First-principles data

double perovskite ReYSr₂O₆; DFT-r2SCAN; volume per atom: 13.8 Å^3/atom
RuLiB in No. 113; DFT-r2SCAN; volume per atom: 12.6 Å^3/atom
Rb2GeF6 in P-3m1; DFT-r2SCAN; volume per atom: 15.6 Å^3/atom; vs experiment: volume = 15.61 Å³/atom (diffraction)
PtCuO₂ in No. 98; DFT-r2SCAN; volume per atom: 11.8 Å^3/atom
Au₅Tl₄Te₄ in No. 12; r2SCAN+rVV10; volume per atom: 29.1 Å^3/atom
SnPtY in No. 44; DFT-r2SCAN; volume per atom: 22.1 Å^3/atom
KSr2ScSe4 in P2/c; DFT-r2SCAN; volume per atom: 28.5 Å^3/atom
Li₂Na₂TeO₅ in No. 12; r2SCAN+rVV10; volume per atom: 11.1 Å^3/atom